First-principles data

GLLB-SC run on GaAl₂P₂As (P3m1) finished: computed direct band gap = 2.679 eV
PBE0 run on Al₄AsBi₃ (P4̄m2) finished: computed direct band gap = 1.304 eV
HSE06@PBE run on CsO (Immm), -1.2% biaxial strain in the (001) plane finished: computed direct band gap = 3.497 eV
PBEsol run on wurtzite ZnO finished: computed direct band gap = 0.681 eV; vs experiment: band gap 3.37 eV (powder, 10 K, photoluminescence)
HSE06@PBE run on half-Heusler HfPtGe (F4̄3m), ε_[001] = +1.6%, uniaxial finished: computed direct band gap = 1.877 eV
GLLB-SC run on tetragonal KHF₂, pressure: 16 GPa finished: computed direct band gap = 14.37 eV
HSE06 run on KO₃Br (R3m), (0001)-plane biaxial strain: +3.6% (remark: doubtful: the step to a band edge, which was taken from another method's bands, may not hold here) finished: computed direct band gap = 5.370 eV
GFN1-xTB (tight binding) run on AlB3N4 (P-43m), +3.38% shear strain between [110] and [001] finished: computed direct band gap = 5.104 eV
revPBE run on O3-NaRhO₂, (0001)-plane biaxial strain: -3% finished: computed direct band gap = 1.328 eV; vs experiment: unstrained NaRhO2 (R-3m): band gap 1.8 eV (298 K, UV-vis diffuse reflectance)
GW (G₀W₀@PBE) run on zinc-blende GaP finished: computed direct band gap = 2.791 eV; vs experiment: smallest direct gap 2.78 eV (298 K, at zone centre)
HSE06 run on 2H-SnS₂ (P3̄m1), (0001) biaxial strain, ε∥ = -3%, ε⊥ = 0 finished: computed direct band gap = 2.718 eV; vs experiment: unstrained SnS2 (CdI2 type (C6), P-3m1): smallest direct gap 2.88 eV (direct transition, optical absorption)
PBE0@PBE run on MgO (Fm3̄m), (110)-plane biaxial strain: -1% finished: computed direct band gap = 7.309 eV; vs experiment: unstrained MgO (Fm-3m): band gap 7.8 eV (direct)
B3LYP run on rock-salt SrS, ε_[111] = +1.2%, uniaxial finished: computed direct band gap = 4.768 eV; vs experiment: unstrained SrS (NaCl type, Fm-3m): smallest direct gap 4.83 eV (single crystal, 2 K, direct gap at X point)
GW (G₀W₀@PBE) run on rock-salt LiCl (Fm3̄m) finished: computed direct band gap = 9.160 eV; vs experiment: band gap 9.5 eV (NaCl structure, approximate value)
PBE0@PBE run on InAl₂BN₄ (P4̄2m), [001] axis strained by +2%, remaining dimensions unchanged finished: computed direct band gap = 3.882 eV
GW (G₀W₀@PBE) run on BeCdZnTe₃ (P3m1) finished: computed direct band gap = 2.122 eV
GW (G₀W₀@PBE) run on zinc-blende ZnS, ε_[001] = -1.5%, uniaxial finished: computed direct band gap = 3.332 eV; vs experiment: unstrained ZnS (cubic, F-43m): band gap 3.68 eV (298 K)
PBEsol run on CuAu-ordered GaAlAs2 (P-4m2), +0.8% uniaxial strain along [001] finished: computed direct band gap = 0.977 eV
SCAN run on CaC₂ (I4/mmm), pressure: 5 GPa finished: computed direct band gap = 2.526 eV
PW91 run on B1 BaTe, ε_[001] = +0.75%, uniaxial finished: computed direct band gap = 1.886 eV
PBEsol run on alpha-CaF₂, (001) biaxial strain, ε∥ = -1.5%, ε⊥ = 0 finished: computed direct band gap = 7.605 eV; vs experiment: unstrained CaF2 (Fm-3m): smallest direct gap 12.1 eV (far-UV reflectance)
PBE run on cubic BP, pressure: 20 GPa finished: computed direct band gap = 3.564 eV; vs experiment: BP (F-43m): smallest direct gap 4.25 eV (film, photo- and electroreflectance)
GW (G₀W₀@PBE) run on inverse perovskite LiBaF₃ finished: computed direct band gap = 9.911 eV; vs experiment: optical gap 10.08 eV (single crystal, VUV absorption edge)
GW (G₀W₀@PBE) run on CsCl-type CsBr finished: computed direct band gap = 6.673 eV; vs experiment: band gap 7.3 eV